Calculated properties

We ran HSE06 on SrSi$_{4}$O$_{9}$ (Ima2) and found that its min[E$_{CB2}$(k) − E$_{CB1}$(k)] for k near the CBM (HSE06, up to 5 eV) is 0.93 eV. We ran r2SCAN on LuHfTiRu$_{3}$ (P3m1) and found that its net spin moment is 0.00 μB/atom. We ran HSE06 on orthorhombic La$_{2}$TiO$_{5}$ and found that its calculated E$_{g}$ (direct) is 5.27 eV. When Ti$_{7}$Nb$_{2}$N$_{9}$ (R$\bar{3}$m) is calculated with r2SCAN, the net spin moment is 0.00 μB/atom. We ran r2SCAN on the (011) surface of Li2BaSrSb2 (Pmc21) and found that its surface energy γ is 0.59 J m-2. When hematite (Fe$_{2}$O$_{3}$) is calculated with the RPA on formation and cohesion (on r2SCAN's orbitals), the RPA cohesive energy is 4.87 eV/atom. Experiment gives it a cohesive energy of 4.98 eV per atom. We ran r2SCAN on the (100) SbO$_{2}$F surface (C2/c) (another cut) (remark: may be polar) and found that its surface energy γ is 1.25 J m-2. We ran r2SCAN on Pd$_{4}$Cu$_{3}$Hg$_{8}$ (I4/mmm) and found that its crystallographic density D$_{x}$ is 14.17 g/cm3, its decomposition energy (negative if stable) is 123 meV/atom, its energy of cohesion is 2.14 eV/atom and its density of states at the Fermi level is 0.34 per eV per atom. When Mg$_{2}$Pt$_{7}$Au (P4/mmm) is calculated with r2SCAN, the volume is 15.4 A^3/atom. We ran r2SCAN on Ca5Pt2ICl (I4/mcm) and found that its crystallographic density D$_{x}$ is 4.89 g/cm3, its energy of cohesion is 3.97 eV/atom and its density of states at the Fermi level is 0.192 per eV per atom. We ran r2SCAN on the (111) Li$_{3}$InN$_{2}$ surface (Ia$\bar{3}$) and found that its surface energy γ is 0.90 J m-2. We ran r2SCAN on ZrNiPd$_{2}$ (P6$_{3}$/mmc) and found that its modulus of elasticity in shear is 84 GPa and its modulus of elasticity in tension is 220 GPa. We ran HSE06 on Y2Si2O7 (Pnma) and found that its calculated VBM–CBM gap is 7.04 eV. We ran r2SCAN+rVV10 on TlLa$_{8}$Ga$_{3}$N$_{12}$ (P$\bar{1}$) and found that its crystallographic density D$_{x}$ is 7.37 g/cm3, its decomposition energy (negative if stable) is 91 meV/atom and its energy of cohesion is 5.47 eV/atom. We ran r2SCAN on NiZrTe$_{2}$ (P3m1) and found that its volume is 26.9 A^3/atom. When Ba$_{4}$AsTe$_{2}$Br (R$\bar{3}$m) is calculated with r2SCAN+rVV10, the net spin moment is 0.00 μB/atom. We ran r2SCAN on the (110) CrZr$_{3}$N$_{6}$ surface (Cmc2$_{1}$) (no spin) and found that its surface energy γ is 1.19 J m-2. When the (10$\bar{1}$1) Ca$_{3}$GeTe$_{4}$ surface (R3m) is calculated with r2SCAN+rVV10, the surface energy γ is 0.43 J m-2. When Ca$_{6}$Ga$_{2}$As$_{2}$Se$_{5}$ (R$\bar{3}$m) is calculated with r2SCAN+rVV10, the bulk modulus B is 57 GPa. We ran the study of adsorption in HSE06 (starting from r2SCAN+rVV10's structures) on the (001) ordered Mg$_{1.5}$Zn$_{0.5}$SbN$_{3}$ surface (P2$_{1}$) and found that its adsorption energy E$_{ads}$ of O at the HSE06 level is 2.25 eV, its adsorption energy E$_{ads}$ of S at the HSE06 level is 0.05 eV and its HSE06 adsorption energy difference ΔE_O* − ΔE_S* is 2.20 eV. When orthorhombic BaGeO$_{3}$ is calculated with r2SCAN+U ΔSCF, scaled to measurement, the estimated E$_{abs}$ (Ce³⁺, lowest 4f→5d) is 3.76 eV. We ran r2SCAN on the neutral Va$_{Ni}$ defect in Hf$_{3}$TaNi$_{4}$AlSn$_{3}$ (P$\bar{4}$2m) (Ni-rich) and found that its E$_{f}$ is 2.69 eV. We ran an estimate of Ce³⁺'s light (PBEsol ΔSCF and a learned potential's force constants, scaled to measurement) on NaLa$_{2}$Al$_{3}$Hf$_{2}$O$_{12}$ (I4$_{1}$/acd) and found that its estimated E$_{em}$ (Ce³⁺, 5d→4f) is 2.72 eV. When Nb$_{4}$Mo$_{7}$Au$_{6}$Si$_{20}$ (I4/mmm) is calculated with r2SCAN, the crystallographic density D$_{x}$ is 8.66 g/cm3, the decomposition energy (negative if stable) is 52 meV/atom, the energy of cohesion is 5.21 eV/atom and the density of states at the Fermi level is 0.28 per eV per atom. We ran r2SCAN on the neutral Va$_{Zn}$ defect in ZnSi$_{7}$P$_{2}$ (I$\bar{4}$m2) and found that its change in net magnetic moment per vacancy is 0.00 μ_B. When SrO (P6$_{3}$/mmc) is calculated with HSE06, the calculated E$_{g}$ (direct) is 4.53 eV. Experimentally, SrO (NaCl structure, Fm-3m) has a smallest direct gap of 5.79 eV (2 K, at X). When HfCo2Si2 (I4/mmm) is calculated with r2SCAN, the heat of formation is -0.69 eV/atom. We ran r2SCAN on Rh2 Si1 Tm1 (Cmcm) and found that its crystallographic density D$_{x}$ is 9.74 g/cm3, its decomposition energy (negative if stable) is 10 meV/atom and its density of states at the Fermi level is 0.38 per eV per atom. When BeZrTe (Cmcm) is calculated with r2SCAN, the bulk modulus B is 41 GPa. When BaMg$_{9}$Pt$_{2}$ (I4$_{1}$/amd) is calculated with r2SCAN, the net spin moment is 0.00 μB/atom. We ran r2SCAN on AlSbO$_{4}$ (I4$_{1}$md) and found that its volume is 10.2 A^3/atom. We ran r2SCAN on PrB$_{4}$ (P4/mbm) and found that its volume is 11.0 A^3/atom.